Calculated properties

Formula & Space group & System & Functional & Remark & Result & experimental value \\
\hline
Sc$_2$BiO & No. 129 & neutral oxygen vacancy, 32-atom cell, from the pure elements & r2SCAN+D3(BJ)-ATM & - & ΔE$_f$ 6.1 eV & - \\
TaIr8 & I4/mmm & - & SevenNet-l3i5 (machine-learned potential) & - & ΔH$_f$ -0.3 eV atom⁻¹ & - \\
Hf3Sc3Ru4Ni2 & I4/mmm & - & DFT (PBEsol) & - & mean atomic volume 16 Å³ per atom & - \\
MnHfSb$_2$ & No. 164 & - & PET-OMat-S (machine-learned potential) & - & elastic stiffness constant C$_{44}$ 80.52 GPa; Hill-averaged Poisson ratio 0.280; speed of sound (longitudinal, polycrystalline) 3.849 km/s; speed of sound (shear waves, polycrystal) 2.129 km/s; Debye characteristic temperature from elastic data 250.8 K & - \\
YZrZn$_2$ & No. 225 & scandium at the yttrium position, 1 in 8 & r2SCAN meta-GGA & - & a 6.852 angstrom; mean distance between the dopant and its 8 nearest neighbours 2.879 angstrom; ΔV/V (per-atom volumes) -1.175 % & - \\
LaYGeSe & No. 160 & (11-20) facet, 8.4 Å film & WC & - & density of states within about 0.2 eV of the Fermi energy 0.562 states/eV per atom & - \\
Nb5VNi2 & P-4m2 & - & r2SCAN meta-GGA & - & bulk modulus K 193 GPa & - \\
Ba4BiI5 & Immm & - & HSE06 hybrid DFT & - & theoretical band gap 1.9 eV & - \\
ZrCoSi & No. 62 & (010) facet, 3.8 Å film & SG4 & doubtful: it includes the strain energy of another functional's geometry & γ$_{surf}$ 2.7 J/m² & - \\
Sc5Ir3 & P-1 & Hf substituting for Sc (site 2 of 3), 1 in 20 & r2SCAN+SOC & - & density of states within about 0.4 eV of the Fermi energy 0.671 states/eV per atom & - \\
ScAgZn2 & F-43m & (110) surface, 9.0 Å film & DFT (PBEsol) & - & γ$_{surf}$ 1.3 J/m² & - \\
IrN2 & P21/c & As substituting for N (site 1 of 2), 1 in 32 & r2SCAN+D3(BJ) & doubtful: the cell isn't fully relaxed & theoretical maximum bandgap in the neighbourhood of the Fermi energy 0.357 eV; theoretical E$_{LUMO}$ − E$_{HOMO}$ 0.357 eV & - \\
TaAsO5 & P4/n & (100) surface, 6.6 Å film & r2SCAN meta-GGA & - & conduction band minimum below the vacuum level 5.3 eV & - \\
Ba$_2$CoN$_2$ & - & slab cut parallel to the (001) plane, about 13 Å thick (on the ordered crystal's own axes), with P for the outermost N & DFT (PBEsol) & - & magnetization M 0.4 μB per atom & - \\
In$_4$PAsSb$_2$ & No. 121 & neutral phosphorus self-interstitial, 32-atom cell, from the pure elements & r2SCAN meta-GGA & doubtful & ΔE$_f$ 2.1 eV & - \\
γ-InSe & R3m & - & rVV10 & - & a 4.130 angstrom; unit cell dimension c 24.99 angstrom & a = 4.005, c = 24.96 Å (rhombohedral, X-ray diffraction) \\
AgSbS$_2$ & No. 2 & manganese at the silver position (2-fold site), 1 in 8 & WC & doubtful: it includes the strain energy of another functional's geometry & energy of substitution 0.2 eV & - \\
Ti$_3$MoS$_4$Se$_2$Te$_2$ & No. 8 & - & r2SCAN+D3(BJ)-ATM & doubtful: it includes the strain energy of another functional's geometry & ΔH$_f$ -1.0 eV atom⁻¹ & - \\
GaS & R-3m & Fe substituting for S, 1 in 26 & r2SCAN+rVV10 & doubtful & theoretical maximum bandgap in the neighbourhood of the Fermi energy 0.726 eV; theoretical E$_{LUMO}$ − E$_{HOMO}$ 0.726 eV & GaS (3-layer polytype, R-3m): band gap 2.55 eV (film, room-temperature photoluminescence) \\
YGaN$_2$ & No. 156 & (11-20) facet, 5.3 Å film & rSCAN & doubtful: it includes the strain energy of another functional's geometry & γ$_{surf}$ 1.1 J/m² & - \\
In6Ga2TeSe7 & Cm & sheet, 2 layers & HSE06+D3 & - & energy of cleavage 0.2 J/m² & - \\
Mg3AlB8 & P6/mmm & neutral Mg-on-Al antisite, 48-atom cell, from the pure elements & r2SCAN meta-GGA & - & ΔE$_f$ 0.0 eV & - \\
BaPt$_2$Sb$_2$ & No. 12 & - & MACE-MPA-0 (machine-learned potential) & - & mean atomic volume 25 Å³ per atom & - \\
Li$_2$NiCuO$_4$ & No. 10 & neutral oxygen vacancy (3-fold site), 32-atom cell, from the pure elements & HSE06 hybrid DFT & doubtful: it includes the strain energy of another functional's geometry & ΔE$_f$ 0.0 eV & - \\